With DFT-PBEsol, we obtain for delta-AuSn (P63/mmc) a cell parameter a of 4.336 Å, a c of 5.540 Å, a ρ_calc of 11.62 g/cc and a ⟨dNN⟩ of 2.816 Å. When it is measured, a = 4.32, c = 5.52 Å (NiAs type) and the density is 11700 kg/m³ (δ). Calculations on NiPd (P-3m1) with EAM (force field) yield a bulk modulus B0 of 149 GPa. With MACE-MPA-0 (machine-learned potential), we obtain for TiNb (Cmmm, orthorhombic) a bulk modulus B0 of 115 GPa. With PBE+U, we obtain for Na2CoNiO3 (C2/c, monoclinic) a theoretical k-mesh bandgap (can be wider than the actual bandgap, values under 0.1 eV given as 0) of 1.45 eV. Calculations on Re (P63/mmc) (+2% uniaxial strain along [0001]) with EAM (force field) yield an average volume per atom of 14.9 Å^3/atom. With PET-OMAD-S (machine-learned potential), we obtain for Y2AlSi2 (Immm, orthorhombic) (+1.5% [010] uniaxial strain) an average volume per atom of 20.0 Å^3/atom. Experimentally, unstrained Y2AlSi2 (Immm) has a volume of 20.17 Å³/atom (diffraction). With PBE+D3(BJ), we obtain for CdCl2-type NiCl2 (R-3m) (at 3 GPa) (remark: without LO-TO splitting) a highest-frequency Γ mode without LO–TO splitting of 284 cm^-1. Calculations on monoclinic K2SnCl6 with HSE06@PBE yield a theoretical lowest direct band-gap energy E_dir of 4.228 eV. Calculations on a sheet of CuAlI4 (+0.5% biaxial strain in its plane) with PW91 yield an ionisation energy of 4.88 eV. Calculations on Cd2ReC2 (Imm2, orthorhombic) with MACE-MPA-0 (machine-learned potential) yield a formation enthalpy of 0.92 eV/atom. Calculations on ScTaIn2As2 (F222) with PW91 yield a DOS within ~0.2 eV of EF of 0.529 states/eV per atom. Calculations on delta′-Ti2N (I41/amd, tetragonal) (biaxial ε∥ = -3%, (001) plane) with PET-OMAD-S (machine-learned potential) yield an average volume per atom of 11.8 Å^3/atom. Experiment gives unstrained Ti2N (I41/amd) a volume of 12.58 Å³/atom (diffraction). Calculations on L11 CoPt with DFT-PBE yield a net spin moment of 1.05 Bohr magnetons per atom. When CoPt (tetragonal, P4/mmm) is measured, the saturation moment per atom is 1.18 μB (low temperature). With MACE-MPA-0 (machine-learned potential), we obtain for Cu4SnAs10 (R3m) (remark: without LO-TO splitting) a highest-frequency Γ mode without LO–TO splitting of 234 cm^-1. Calculations on an isolated sheet of BN (under an in-plane biaxial strain of +2.4%) with GFN1-xTB (tight binding) (remark: without LO-TO splitting) yield a highest-frequency Γ mode without LO–TO splitting of 1117 cm^-1. With GW (G0W0 from PBE), we obtain for Rb2KTaO8 (I-42m, tetragonal) a theoretical lowest direct band-gap energy E_dir of 6.393 eV. With PET-MAD-S 1.6 (machine-learned potential), we obtain for TiAl (R-3m, rhombohedral) an average volume per atom of 16.4 Å^3/atom. With DFT-PBEsol, we obtain for Ba3EuSi8 (Cmmm) a formation enthalpy of -0.41 eV/atom. With WC, we obtain for Sc2AlN3 (I-4m2, tetragonal) a harmonic average of the effective mass of holes over crystal directions of 4.252 m₀. With PET-MAD-S 1.6 (machine-learned potential), we obtain for AgCu2In (F-43m, cubic) (P = 8 GPa) an average volume per atom of 14.5 Å^3/atom. Calculations on C14 Laves phase NbFe2 with DFT-PBE (remark: doubtful) yield a net spin moment of 0.13 Bohr magnetons per atom. With DFT-PBEsol, we obtain for SrBaRhO4 (I4mm) (+1.2% biaxial strain in the (001) plane) (remark: doubtful) a net spin moment of 0.11 Bohr magnetons per atom. Calculations on rutile NiF2 (P42/mnm) with SevenNet-l3i5 (machine-learned potential) yield a bulk modulus B0 of 118 GPa. In experiments on it, the bulk modulus is 119 GPa. Calculations on InGaSSe (P3m1, trigonal) (biaxial ε∥ = +2.4%, (0001) plane) with PBE+D3(BJ) yield a strain component in the direction normal to (0001) of -1.681 %. With DFT-PBEsol, we obtain for ordered Ta0.5Nb0.5W (C2/m, monoclinic) a cell parameter a of 5.557 Å, a b of 9.055 Å, a c of 2.783 Å, a ρ_calc of 16.17 g/cc, a ⟨dNN⟩ of 2.772 Å and a lattice parameter β (conventional cell) of 109.7 degrees. Calculations on Sn2GeSiO8 (Pm) (+1.5% biaxial strain in the (001) plane) with PBE+D3(BJ) yield a theoretical lowest direct band-gap energy E_dir of 0.926 eV. Calculations on an isolated sheet of InS with PBE+D3(BJ) yield an average two-dimensional elastic modulus E2D of 54.62 N/m. With SevenNet-0 (machine-learned potential), we obtain for B2 CoAl (+3% [111] uniaxial strain) an average volume per atom of 11.8 Å^3/atom. Calculations on Mg2ZnO3 (P-3m1, trigonal) with DFT-PBEsol yield a theoretical lowest direct band-gap energy E_dir of 2.282 eV. With DFT-PBE, we obtain for MnCuCd2 (P4/mmm, tetragonal) (biaxial ε∥ = +2.4%, (001) plane) a cell parameter a of 3.170 Å, a c of 6.888 Å, a ρ_calc of 8.237 g/cc, a ⟨dNN⟩ of 2.800 Å, a smallest first-neighbour distance of manganese of 2.882 Å and a longest Mn bond length in the first coordination shell of 3.170 Å. Calculations on KTaO3 (Pm-3m) (-1% biaxial strain in the (001) plane) with DFT-PBE yield a theoretical lowest direct band-gap energy E_dir of 2.756 eV. When unstrained KTaO3 (Pm-3m) is measured, the smallest direct gap is 4.15 eV (295 K, spectroscopic ellipsometry). With MACE-MPA-0 (machine-learned potential), we obtain for Cr3InN (Pm-3m, cubic) a VRH shear modulus G of 67.06 GPa, a modulus of elasticity (Hill average) of 170.0 GPa, a C11 of 203.2 GPa, a C12 of 81.06 GPa, a C44 of 71.37 GPa and a Poisson's ratio (Voigt–Reuss–Hill average) of 0.267.